When a neutral tellurium-on-tin antisite defect in PbSnSeTe (P2/m, monoclinic) (calculated in a cell of 32 atoms) is calculated with r2SCAN, the average outward displacement of the defect's nearest neighbors is 0.127 Å and the largest host-atom relaxation distance is 0.377 Å.

When a (10-10)-oriented surface of Ti5In (P-62m, hexagonal) (thickness t = 17.5 Å) is calculated with r2SCAN+SOC, the density of states N(E) averaged over approximately EF ± 0.2 eV is 1.113 states/eV per atom.

We ran SCAN on a neutral molybdenum-on-tungsten antisite defect in WMoGeSi3 (P4mm, tetragonal) (supercell size: 24 atoms, reference: pure elements) (remark: doubtful: it includes the strain energy of another functional's geometry) and found that its E_f is -0.57 eV.

When a (100)-oriented surface of K4AgCl5 (I4, tetragonal) (thickness t = 19.1 Å) is calculated with r2SCAN, the electron affinity (EA) is 1.79 eV.

We ran LDA on a neutral magnesium-on-iron antisite defect in Mg2Fe3P (R-3m, rhombohedral) (calculated in a cell of 24 atoms) (remark: not the ground state) and found that its density of states N(E) averaged over approximately EF ± 0.4 eV is 0.844 states/eV per atom, its spin polarization near EF is -28.17 %, its net μ_spin per cell is 15.91 μ_B and its maximum site-projected spin moment is 1.652 μ_B.

When SeS2 (P1) is calculated with HSE03, the calculated widest band gap in the vicinity of the Fermi level is 1.997 eV and the calculated highest occupied to lowest unoccupied eigenvalue gap is 1.997 eV.

We ran PBEsol+D3 on a (001)-oriented surface of antiperovskite Sr3GeO (Pnma, orthorhombic) (thickness t = 10.6 Å) (remark: doubtful: it includes the strain energy of another functional's geometry) and found that its γ_surf is 0.98 J m-2.

When Ag3O (P-31m) is calculated with PBEsol, the average volume per atom is 14.8 Å3/atom. As measured, Ag3O (P-31m) has a volume of 15.16 Å³/atom (diffraction).